| Crystal | Symmetry | Case | Method | Remark | Result | experimental value |
|---|---|---|---|---|---|---|
| Rb2PoCl6 | I4/m, no. 87 | - | DFT-LDA | doubtful | hole mass (harmonic mean over directions) 2.646 m_e | - |
| Zr6NO2 | Pnnm, no. 58 | neutral N self-interstitial, 36-atom supercell, referenced to the pure elements | r2SCAN+D3(BJ)-ATM | - | formation energy -3.32 eV | - |
| A15 W3Si | Pm-3n | neutral H interstitial, 32-atom cell | HISS | - | density of states within about 0.4 eV of the Fermi level 0.339 states/eV per atom | - |
| Ca4AgAu3Pb8 | I-42m, no. 121 | - | PET-OMat-S (machine-learned potential) | doubtful: it relaxed to a cell whose proportions differ from the given one's by over 8% | bulk modulus 40 GPa | - |
| (0001)-oriented Sc4Pd2Al surface | R-3m, no. 166 | slab thickness = 7.3 Å | MS-B86bl | - | density of states within about 0.2 eV of the Fermi level 0.810 states/eV per atom | - |
| pyrite PtN2 | - | Ir-for-Pt substitution, 1-in-8 replacement | PET-OMat-S (machine-learned potential) | - | substitution energy -0.14 eV | - |
| Mn4Co3Ni | P4/mmm | (110) surface, 8.0 Å film | MACE-MPA-0 (machine-learned potential) | - | surface energy 1.98 J/m² | - |
| GdNiAl4Ge2 | R-3m, no. 166 | - | HSE | doubtful | spin polarisation near the Fermi level 5.36 % | - |
| (100)-oriented CdSnZn2Te4 surface | C2/m, no. 12 | slab thickness = 6.8 Å | HSE | - | work function 4.77 eV | - |
| (101)-oriented Ti3Ru2 surface | P4/mmm, no. 123 | slab thickness = 9.0 Å | DFT-LDA | doubtful: it includes the strain energy of another functional's geometry | surface energy 3.20 J/m² | - |
| LaYCo2 | Amm2 | neutral Co-on-Y antisite, 28-atom cell, from the pure elements | r²SCAN | doubtful | formation energy -0.44 eV | - |
| MgZn3C4N8 | C2, no. 5 | - | HSE | - | electron effective mass 0.77 electron masses | - |
| wurtzite InN | P63mc | - | SCAN | doubtful: the gap is so narrow that the bands may be crossed or inverted | calculated smallest direct gap 0.019 eV | band gap 0.7 eV (photoluminescence) |
| SrLaAuIn | F-43m | neutral In vacancy, 32-atom cell, from the pure elements | PET-OMAD-S (machine-learned potential) | - | formation energy 0.71 eV | - |
| Cd2ZnSeTe2 | I-4m2, no. 119 | - | HSE | - | lattice constant a 4.439 Å; lattice constant c 18.90 Å; density 5.568 g/cm³; mean distance to the nearest neighbour 2.677 Å; shortest distance between two atoms 2.673 Å | - |
| Pd5BiSe2 | - | In-for-Bi substitution in a sheet, 1-in-4 replacement | optB88-vdW | - | density of states within about 0.4 eV of the Fermi level 0.585 states/eV per atom | - |
| Ti5TaCo6 | Cmmm | - | GGA-PBEsol | - | formation energy -0.36 eV per atom | - |
| Cr2Co | I4/mmm, no. 139 | neutral Cr-on-Co antisite, 27-atom simulation cell, Co-rich chemical potentials | GGA-PBEsol | - | formation energy 0.95 eV | - |
| Ga4SeS3 | C2/m | - | vdW-DF3-opt1 | - | calculated band gap 1.29 eV | - |
| MoNiB2 | P21/m | neutral Ni vacancy, 32-atom cell, from the pure elements | DFT-LDA | doubtful: it includes the strain energy of another functional's geometry | formation energy 2.09 eV | - |
| Sr2Au4InGa3 | P-4m2, no. 115 | neutral vacancy on the Au sublattice (site 3 of 3), 30-atom host supercell | vdW-DF-cx | - | density of states within about 0.4 eV of the Fermi level 0.458 states/eV per atom | - |
| Mo3S5Te | Cm, no. 8 | isolated sheet, layer count 1 | r2SCAN+SOC | doubtful | electron affinity 3.69 eV | - |
| (010)-oriented Pb5SSe2Te2 surface | I4mm, no. 107 | slab thickness = 9.3 Å | HISS | - | calculated smallest direct gap 1.265 eV | - |
| Ca3Ag7Zn2 | C2/m | neutral Zn vacancy, 36-atom cell, from the pure elements | GGA-PBEsol | doubtful | formation energy 0.79 eV | - |